Computed values

Compound; Space group; observed; Functional; Volume per atom [Å³ per atom]
Er2SnI2; No. 166; -; r2SCAN+rVV10; 34.1
LaAuIn; No. 189; volume 24.79 Å³/atom (diffraction); r2SCAN+rVV10; 25.0